Simulation summary

Ta2W2S7Te in P1, no. 1, Sc_Ta (4-fold site), substituted fraction x = 1/4
functional: r2SCAN+D3(BJ)
lattice constant a: 3.249 Å
lattice constant b: 5.781 Å
lattice constant c: 13.13 Å
mean distance from the doped site to its 4 nearest neighbours: 2.462 Å
change in volume per atom: 1.812 %

SrMn2F6 (10-11) surface in P-31m, no. 162, 14.0 Å thick film
functional: HSE06
computed band gap: 4.46 eV

InAl2As2Sb in Pm, Ga substituting for In (next to 3 As and 1 Sb), 1 in 4
functional: SevenNet-l3i5+D3(BJ) (machine-learned potential)
substitution energy: -0.31 eV

ZrPt8 in I4/mmm, no. 139
functional: SevenNet-0 (machine-learned potential)
volume: 16.2 Å³ per atom

Rh2CoSb (1 0 0) surface in I4/mmm, no. 139, 3.9 Å thick film
functional: PBEsol+SOC
magnetic moment: 0.63 μB per atom

Ti3Si2 in P4/mbm
functional: rSCAN
density of states within about 0.4 eV of the Fermi level: 0.749 states/eV per atom

PtPdTe2Se2 in Pc, no. 7
functional: r²SCAN
shortest distance between two atoms: 2.575 Å

PdCu6Zn in P-6m2, no. 187, Sn_Zn, substituted fraction x = 1/6
functional: PBEsol
density of states within about 0.4 eV of the Fermi level: 0.327 states/eV per atom

ZnGa2SiAs4 in I-42m, no. 121
functional: LDA
hole mass (harmonic mean over directions): 0.135 m_e
shear modulus (Hill average): 46.66 GPa
Young's modulus (Hill average): 116.3 GPa
elastic constant C11: 120.3 GPa
elastic constant C12: 53.84 GPa
elastic constant C13: 55.16 GPa

Ti3VGeSi7 in P2, no. 3, neutral Vac_Ti (next to 10 Si), 36 atoms/cell
functional: r2SCAN+SOC
density of states within about 0.4 eV of the Fermi level: 0.391 states/eV per atom

Au2Cu in I4/mmm, no. 139
functional: r²SCAN
density of states within about 0.4 eV of the Fermi level: 0.268 states/eV per atom

MgRuO4 (0 0 1) surface in P2/c, no. 13, 12.6 Å thick film
functional: HSE06
remark: doubtful: it includes the strain energy of another functional's geometry
surface energy: 0.62 J/m²

AsS2, neutral V_S (next to 1 S) in a sheet, 30 atoms/cell
functional: HSE06
electron affinity: 3.53 eV

CdHg11S12 in Pm, no. 6
functional: MACE-MPA-0+D3(BJ) (machine-learned potential)
formation energy: -0.24 eV per atom

InPO4 in I4_1/amd, no. 141, Cd_In, substituted fraction x = 1/6
functional: DD-RSH-CAM
computed widest gap near the Fermi level: 5.216 eV
computed gap between filled and empty levels: 0.000 eV
net spin moment of the cell: 1 μB
largest spin moment on one atom: 0.190 μB
experiment: undoped InPO4 (Cmcm): band gap = 3.8 eV

BiI2Br in P1
functional: SCAN+rVV10
energy of mixing from BiBr3 and BiI3 in the R-3 structure: 5.292 meV/atom

YSc3Pd8Cu4 in Immm, no. 71
functional: SevenNet-l3i5 (machine-learned potential)
shear modulus (Hill average): 35.54 GPa
Young's modulus (Hill average): 97.38 GPa
highest zone-centre vibration of the computed cell: 209.5 cm⁻¹
energy of mixing from ScPd2Cu and YPd2Cu in the I4/mmm structure: 1.511 meV/atom
Poisson's ratio (Hill average): 0.370
longitudinal speed of sound in a polycrystal: 4.481 km/s

MgCd2HgSeTe3 in P1, no. 1
functional: HSE06
computed band gap: 1.22 eV

Sr2Sn2ZnCdSb4 in Cm, no. 8
functional: PET-OMat-S (machine-learned potential)
transverse speed of sound in a polycrystal: 1.744 km/s
elastic Debye temperature: 184.6 K

full-Heusler HfNi2Sn
functional: r²SCAN
lattice constant a: 6.227 Å
density: 11.40 g/cm³
mean distance to the nearest neighbour: 2.696 Å
shortest distance between two atoms: 2.696 Å
experiment: a = 6.24 Å (diffraction), density = 11.35 g/cm³ (AlCu2Mn type, powder, X-ray density)

BaPdNiGa (11-20) surface in R3m, no. 160, 6.4 Å thick film
functional: MGGAC
density of states within about 0.2 eV of the Fermi level: 0.515 states/eV per atom

MgAu8Al2 in P-1, neutral Mg interstitial, 33-atom cell, from the pure elements
functional: r2SCAN-L
remark: doubtful: it includes the strain energy of another functional's geometry
formation energy: -0.02 eV

InSbSSe2, neutral V_In in a sheet, 35 atoms/cell
functional: PBEsol
remark: doubtful: the cells may differ in a second way, such as a distortion that only some of them made, so their differences needn't come from the stated change
computed widest gap near the Fermi level: 0.738 eV

ScAlO3 perovskite in Pnma, Sr substituting for Sc, 1 in 8
functional: r²SCAN
substitution energy: 5.36 eV